In experiments on unstrained TiS2 (1T, P-3m1), a = 3.4, c = 5.7 Å. In experiments on unstrained TiS2 (P-3m1), the density is 3.28 g/cm³. At the r2SCAN+D3(BJ) level, 1T-titanium(IV) sulfide (+2% uniaxial strain along [0001]) shows an a of 3.400 Å, a c-axis lattice parameter of 5.798 Å, a mass density of 3.204 g/cm^3, an average nearest-neighbor distance of 2.417 Å, a distance from sulfur to the closest atom in its first coordination shell of 2.417 Å and a longest S–neighbour distance in the first coordination sphere of 2.417 Å.
According to PBEsol, tetragonal Mn4FePtNi4 (P4mm) has an a of 2.893 Å, a c-axis lattice parameter of 14.40 Å, a mass density of 9.720 g/cm^3, an average nearest-neighbor distance of 2.476 Å, a distance from platinum to the closest atom in its first coordination shell of 2.557 Å and a longest Pt–neighbour distance in the first coordination sphere of 3.023 Å.
At the PBEsol level, monoclinic MnNi10 (C2/m) (+2.4% uniaxial strain along [010]) shows an a of 12.45 Å, a cell length b of 3.563 Å, a c-axis lattice parameter of 5.455 Å, a mass density of 9.133 g/cm^3, an average nearest-neighbor distance of 2.427 Å and a distance from manganese to the closest atom in its first coordination shell of 2.442 Å.
According to r²SCAN, orthorhombic ScNiO3 (Pnma) (no spin) has an a of 5.364 Å, a cell length b of 7.112 Å, a c-axis lattice parameter of 4.961 Å, a mass density of 5.322 g/cm^3 and an average nearest-neighbor distance of 1.948 Å.
According to r²SCAN, Ti7C2N5 (C2/m) (at 4 GPa) has an a of 9.955 Å, a cell length b of 3.003 Å, a c-axis lattice parameter of 9.012 Å, a mass density of 5.318 g/cm^3, an average nearest-neighbor distance of 2.107 Å and a distance from nitrogen to the closest atom in its first coordination shell of 2.102 Å.
According to r²SCAN, rhombohedral ScZnGaO4 (R3m) (+2.4% biaxial strain in the (0001) plane) has an a of 3.360 Å, a c-axis lattice parameter of 24.99 Å, a mass density of 4.975 g/cm^3, an average nearest-neighbor distance of 1.976 Å, a distance from scandium to the closest atom in its first coordination shell of 2.164 Å and a longest Sc–neighbour distance in the first coordination sphere of 2.174 Å.
At the r²SCAN level, Pb2GeO4 (I4/mmm) shows an a of 3.859 Å, a c-axis lattice parameter of 12.82 Å, a mass density of 9.585 g/cm^3 and an average nearest-neighbor distance of 2.119 Å.
In experiments on CF4 (C2/c), a = 8.435, b = 4.32, c = 8.48 Å (diffraction, on the paper's own axes). According to HSE06+D3, tetrafluoromethane phase II (at 2 GPa) (remark: doubtful: two programs disagree under rVV10) has an a of 8.120 Å, a cell length b of 4.051 Å, a c-axis lattice parameter of 8.138 Å and a volumetric strain of -15.28 %.
At the r²SCAN level, HfV2SiC4 (P3m1) (at 16 GPa) shows an a of 3.269 Å, a c-axis lattice parameter of 9.673 Å, a mass density of 6.614 g/cm^3, an average nearest-neighbor distance of 1.903 Å, a distance from silicon to the closest atom in its first coordination shell of 1.809 Å and a longest Si–neighbour distance in the first coordination sphere of 1.952 Å.
When Ca2B2SiO7 (P-421m) is measured, a = 7.125, c = 4.818 Å (diffraction). According to r²SCAN, okayamalite (Ca2B2SiO7) has an a of 7.114 Å, a c-axis lattice parameter of 4.818 Å, a mass density of 3.294 g/cm^3, an average nearest-neighbor distance of 1.637 Å, a distance from boron to the closest atom in its first coordination shell of 1.385 Å and a longest B–neighbour distance in the first coordination sphere of 1.582 Å.
At the r²SCAN level, rhombohedral B5PAs3Sb (R3m) (-0.5% biaxial strain in the (0001) plane) shows an a of 3.404 Å, a c-axis lattice parameter of 41.99 Å, a mass density of 5.103 g/cm^3, an average nearest-neighbor distance of 2.051 Å, a distance from phosphorus to the closest atom in its first coordination shell of 1.952 Å and a longest P–neighbour distance in the first coordination sphere of 2.060 Å.
At the r²SCAN level, monoclinic Sr4CrFeO6 (C2/m) (-1.6% uniaxial strain along [001]) shows an a of 5.296 Å, a cell length b of 13.03 Å, a c-axis lattice parameter of 5.181 Å, a mass density of 5.176 g/cm^3, an average nearest-neighbor distance of 2.165 Å and a distance from strontium to the closest atom in its first coordination shell of 2.517 Å.
Measurements on Ag3P11 (Cm) find a density of 3.88 g/cm³ (monoclinic, X-ray density, X-ray diffraction). At the r²SCAN level, monoclinic Ag3P11 (Cm) shows an a of 13.03 Å, a cell length b of 7.574 Å, a c-axis lattice parameter of 6.625 Å, a mass density of 3.856 g/cm^3, an average nearest-neighbor distance of 2.252 Å and an angle between the a and c axes of the conventional cell of 118.9 °.
At the HSE06 level, trigonal KCdCrBr6 (P312) (-1% biaxial strain in the (0001) plane) shows an a of 6.852 Å, a c-axis lattice parameter of 7.413 Å, a mass density of 3.763 g/cm^3, an average nearest-neighbor distance of 2.639 Å, a distance from bromine to the closest atom in its first coordination shell of 2.520 Å and a longest Br–neighbour distance in the first coordination sphere of 2.772 Å.
According to r²SCAN, monoclinic Y6AsP4Bi (C2/m) has an a of 7.129 Å, a cell length b of 12.34 Å, a c-axis lattice parameter of 7.119 Å, a mass density of 5.302 g/cm^3, an average nearest-neighbor distance of 2.828 Å and an angle between the a and c axes of the conventional cell of 109.8 °.
In the lab, unstrained NbN (B8_1, P63/mmc) shows a = 2.967, c = 5.538 Å. In the lab, unstrained NbN (fcc, Fm-3m) shows a density of 8.47 g/cm³. According to r²SCAN, delta′-niobium mononitride (-1.5% uniaxial strain along [11-20]) has an a of 2.970 Å, a c-axis lattice parameter of 5.595 Å, a mass density of 8.395 g/cm^3, an average nearest-neighbor distance of 2.202 Å, a distance from niobium to the closest atom in its first coordination shell of 2.202 Å and a longest Nb–neighbour distance in the first coordination sphere of 2.215 Å.
Experimentally, unstrained La6UO12 (R-3) has a = 10.468, c = 9.982 Å (diffraction). According to r²SCAN, La6UO12 (R-3) (+1% biaxial strain in the (0001) plane) has an a of 10.58 Å, a c-axis lattice parameter of 9.917 Å, a mass density of 6.544 g/cm^3, an average nearest-neighbor distance of 2.274 Å, a distance from lanthanum to the closest atom in its first coordination shell of 2.373 Å and a longest La–neighbour distance in the first coordination sphere of 2.829 Å.
According to r²SCAN, cubic TaTiW2 (Fm-3m) has an a of 6.404 Å, a mass density of 15.09 g/cm^3 and an average nearest-neighbor distance of 2.773 Å.
According to HSE06, tetragonal Cu6TaVTe8 (P-4m2) (+2% biaxial strain in the (110) plane) has an a of 8.517 Å, a c-axis lattice parameter of 6.108 Å, a mass density of 6.127 g/cm^3, an average nearest-neighbor distance of 2.584 Å, a distance from tantalum to the closest atom in its first coordination shell of 2.637 Å and a longest Ta–neighbour distance in the first coordination sphere of 3.054 Å.
According to HSE06, LiBaSr3B3N6 (R-3m) has an a of 10.47 Å, a c-axis lattice parameter of 6.761 Å, a mass density of 4.060 g/cm^3 and an average nearest-neighbor distance of 1.813 Å.
Experimentally, MnB (Cmcm) has a = 3.01, b = 7.639, c = 2.942 Å (single crystal, single-crystal X-ray diffraction, on the paper's own axes). Experimentally, MnB (Pnma) has a density of 6.2 g/cm³ (288 K). According to PBEsol, CrB-type manganese monoboride has an a of 2.913 Å, a cell length b of 7.531 Å, a c-axis lattice parameter of 2.936 Å, a mass density of 6.781 g/cm^3, an average nearest-neighbor distance of 1.970 Å and a distance from boron to the closest atom in its first coordination shell of 1.801 Å.
As measured, N (Pa-3) has a = 5.66 Å (cubic, cryogenic solid). At the r2SCAN+D3(BJ) level, cubic elemental nitrogen (Pa-3) (remark: doubtful: two programs disagree under rev-vdW-DF2) shows an a of 5.406 Å.
Experimentally, C7H7BrN2S (P-1) has a = 5.531, b = 8.532, c = 9.425 Å (single crystal, 100 K, single-crystal X-ray diffraction, on the paper's own axes). At the HSE06+D3 level, triclinic C7H7BrN2S (P-1) (at 3 GPa) shows an a of 4.968 Å, a cell length b of 8.339 Å, a c-axis lattice parameter of 9.029 Å, a mass density of 2.100 g/cm^3, an average nearest-neighbor distance of 1.187 Å and a distance from bromine to the closest atom in its first coordination shell of 1.875 Å.
Experiment gives unstrained Bi2Te2Se (kawazulite, R-3m) a density of 8.08 g/cm³ (calculated from X-ray cell). Experiment gives unstrained Bi2Te2Se (tetradymite type, R-3m) a = 4.298 Å. According to HSE06+D3, tetradymite-type Bi2Te2Se (-1.5% uniaxial strain along [1-100]) has an a of 4.246 Å, a c-axis lattice parameter of 30.82 Å, a mass density of 7.717 g/cm^3, an average nearest-neighbor distance of 3.029 Å, a distance from selenium to the closest atom in its first coordination shell of 3.077 Å and a longest Se–neighbour distance in the first coordination sphere of 3.086 Å.